First-principles data

Bi2BrO4Tl [P4/mmm, No. 123] by r2SCAN+rVV10 -> shear modulus μ 27 GPa, Young modulus 73 GPa
Mn2TlSbTe [Cmcm] by a test of r2SCAN's magnetic order (no splitting calculated) -> HSE06-calculated average altermagnetic (AM) splitting of opposite-spin bands 0.000 eV
Hf4Os7Si6 [Im-3m] by GGA-PBE -> ΔH_f -0.65 eV/atom
AgF6Nb [R-3, No. 148] by r²SCAN -> ρ_calc 4.05 g/cm^3, energy above the convex hull of competing phases 5 meV per atom, cohesion energy 4.68 eV/atom
GaMnO3 [Cc, No. 9] by r2SCAN+U -> volume per atom 10.0 Å3/atom
CaS2V [R-3m, No. 166] by r²SCAN -> volume per atom 19.1 Å3/atom
strontium sulfate [I-42m, No. 121] by HSE -> calculated energy gap 7.52 eV
Cl13Co2Cs3W2 [Cm, No. 8] by r2SCAN+U+rVV10 -> maximum atomic magnetic moment μ_max 2.63 μ_B, saturation magnetization 0.00 T
sodium lanthanum titanate [R32, No. 155] by HSE -> calculated direct gap E_g^dir 3.73 eV, ρ_calc 5.15 g/cm^3
C2GdW [Pnma, No. 62] by r²SCAN -> net magnetic moment μ 0.00 Bohr magnetons per atom
NiPtCl6 [R-3] by GGA-PBE -> ρ_calc 4.55 g/cm^3, energy above the convex hull of competing phases 78 meV per atom, cohesion energy 2.82 eV/atom
Be2H9Nb [P-6, No. 174] by HSE -> calculated energy gap 3.35 eV
B4C7La7Ni2 [I4/mmm, No. 139] by r²SCAN -> maximum atomic magnetic moment μ_max 0.09 μ_B, saturation magnetization 0.01 T, Fermi-level spin polarization magnitude 3 %, energy gain of the FM state over the most stable alternative spin configuration 0.0 meV per magnetic atom
F6FeNb [P-1, No. 2] by r2SCAN+U -> ρ_calc 3.82 g/cm^3, energy above the convex hull of competing phases 2 meV per atom
MoTcCl7 [P1] by r2SCAN+rVV10 -> maximum atomic magnetic moment μ_max 1.54 μ_B, saturation magnetization 0.00 T
Ga2Ir2Y [P4/nmm, No. 129] by GGA-PBE -> bulk modulus B_0 141 GPa
ClOTh2 [P-3m1, No. 164] by r2SCAN+rVV10 (remark: the magnetic order is undecided) -> maximum atomic magnetic moment μ_max 0.11 μ_B, saturation magnetization 0.05 T, Fermi-level spin polarization magnitude 9 %
PdRh [P63/mmc, No. 194], non-spin-polarized by r²SCAN -> volume per atom 14.3 Å3/atom
Pt2Sb [I4/mmm, No. 139] by r²SCAN -> ΔH_f -0.31 eV/atom
LiS6Zr3 [R-3, No. 148] by r2SCAN+rVV10 -> volume per atom 21.1 Å3/atom
BKLi2N2 [I4/mmm, No. 139] by GGA-PBE -> net magnetic moment μ 0.00 Bohr magnetons per atom
GST [P3m1, No. 156], gap: HSE06, wavelength: 589, thickness: 500 by an independent-particle absorption spectrum (r2SCAN, shifted to HSE06's gap) -> calculated optical absorption edge minus bandgap 0.01 eV, spread of the absorption onset energy E_onset between polarisations 0.03 eV, absorption coefficient at 589 nm 98.43 per μm, maximum theoretical power conversion efficiency (PCE) of a solar absorber layer 500 nm thick 10.3 %, refractive index at a wavelength of 589 nm 5.12, Δn at 589 nm 1.856; vs experimental value: Ge2Sb2Te5 (amorphous): refractive index = 4.5 (film, at 650 nm)
Hg3Ga4Se9 [C2] by r2SCAN+rVV10 -> volume per atom 25.6 Å3/atom
B2TcV [Imma, No. 74] by r²SCAN -> ΔH_f -0.67 eV/atom
Ba2EuWO6 [Fm-3m] by r²SCAN -> maximum atomic magnetic moment μ_max 6.39 μ_B, saturation magnetization 0.52 T, energy gain of the FM state over the most stable alternative spin configuration 16 meV per magnetic atom
Al3Hf3Ir2Pd [P-62m, No. 189] by GGA-PBE -> ΔH_f -0.87 eV/atom
cesium hexabromobismuthate(III) [R-3c, No. 167] by GGA-PBE -> ΔH_f -1.45 eV/atom
B2Co3Gd [P6/mmm, No. 191] by GGA-PBE -> volume per atom 11.0 Å3/atom; vs experimental value: volume = 11.15 Å³/atom (diffraction)
Ti5Ir3C [P63/mcm] by r²SCAN -> volume per atom 14.3 Å3/atom
BaKSb [P63/mmc, No. 194] by the learned potential PET-MAD -> energy of the lowest-lying other structure found minus that of the crystal (machine-learning interatomic potential at its own optimised geometries) 40 meV per atom
BCa2N5 [C2/m, No. 12] by r²SCAN -> Debye velocity v_D 2.62 km s⁻¹, max. P-wave velocity V_P over all directions 8.72 km s⁻¹, min. single-crystal sound speed (all directions) 1.08 km s⁻¹, characteristic acoustic impedance of the polycrystalline material 12.5 MRayl, Cahill's glass limit of the phonon thermal conductivity at room temperature 0.86 W/m-K
CsF4Mo [P1, No. 1] by r²SCAN -> ρ_calc 4.02 g/cm^3, energy above the convex hull of competing phases 50 meV per atom, cohesion energy 4.41 eV/atom